compound & space group & case & functional & remark & result & expt. \\
\hline
Bi4Nb10WTcO36 & P-1 & - & DFT-r2SCAN & - & volume per atom 12.8 Å3/atom & - \\
Mg45Cd3N32 & R3 & - & r2SCANh & - & heat of formation -0.83 eV per atom & - \\
Mg4TiN4 & Cmcm & neutral N vacancy defect (VN) & DFT-r2SCAN & - & net magnetic moment of the vacancy supercell relative to the pristine supercell 1 μ_B & - \\
α-Bi2O3 & - & - & r2SCAN+U & - & heat of formation -1.37 eV per atom & formation enthalpy -574 kJ/mol (monoclinic, 298 K) \\
Ti2TcO6 & P42/mnm & - & r2SCAN+U & - & shear modulus of elasticity 110 GPa; E 286 GPa & - \\
BeGeAs2 & Pna21 & (210) surface & DFT-r2SCAN & may be polar & surface energy per unit area 0.87 J/m^2 & - \\
Ni2SiO4 olivine & - & - & DFT-r2SCAN & - & shear modulus of elasticity 80 GPa; E 206 GPa & shear modulus 79.5 GPa (Brillouin spectroscopy) \\
Mg3Ge3V2O12 & I2_12_12_1 & - & r2SCAN+U & - & site magnetic moment (max.) 1.50 μ_B; saturation magnetisation μ_0M_s 0.00 T; min(E_non-FM) − EFM -35 meV per magnetic atom & - \\
Nb12O29 & C2/m & - & DFT-r2SCAN & the magnetic order is undecided & net magnetization 0.03 μB per atom & - \\
LiHgZnInS4 & I-4 & - & r2SCAN+rVV10 & - & density 4.80 g/cc; E_coh per atom 3.23 eV per atom & - \\
Li2Ba2Mg2Al2GeSiN8 & P-4 & - & DFT-r2SCAN & - & heat of formation -1.07 eV per atom & - \\
(0001)-oriented ErGeSe3 surface & R-3 & - & r2SCAN+rVV10 & - & surface energy per unit area 0.14 J/m^2 & - \\
(22-1)-oriented MgPtAu4Sc2O8 surface & C2/m & - & DFT-r2SCAN & - & surface energy per unit area 0.94 J/m^2 & - \\
SrZrO3 & Pnma & - & DFT-r2SCAN & - & clamped-ion permittivity ε∞ computed with the r2SCAN functional 4.25 & - \\
CuAl3PN5 & C222_1 & - & DFT-HSE06 & - & bulk modulus K at the HSE06 level 218 GPa; shear modulus calculated with the HSE06 hybrid functional 124 GPa; E (HSE06) 313 GPa & - \\
SrCa2Cd2S5 & R3m & - & r2SCAN+rVV10 & - & effective static dielectric constant seen by a point charge 15.0 & - \\
cinnabar-type HgTe & - & - & r2SCAN+rVV10 & - & bulk modulus B0 27 GPa & HgTe (zincblende, F-43m): bulk modulus 43 GPa \\
Ba2CoSbO6 & P-6m2 & - & r2SCAN+U & - & volume per atom 13.7 Å3/atom & - \\
TaCoB & Pnma & (112) surface & DFT-r2SCAN & - & surface energy per unit area 3.07 J/m^2 & - \\
FeWN2 & P6_3mc & - & DFT-r2SCAN & - & bulk modulus B0 299 GPa & - \\
PbLaMgTaO6 & R3 & - & DFT-r2SCAN & - & density 8.34 g/cc; decomposition energy ΔEd (compound minus competing phases) 17 meV/atom; E_coh per atom 6.29 eV per atom & - \\
Cs2CaZrO4 & P2/c & (100) surface & r2SCAN+rVV10 & - & IE (semilocal DFT) 1.90 eV; semilocal EA -1.16 eV & - \\
Na5WSbS8 & I-4 & - & DFT-r2SCAN & - & volume per atom 25.2 Å3/atom & - \\
HfSn3O8 & P2 & - & DD-RSH-CAM with spin-orbit coupling & - & theoretical lowest direct band-to-band transition energy minus band gap in DD-RSH-CAM 0.04 eV & - \\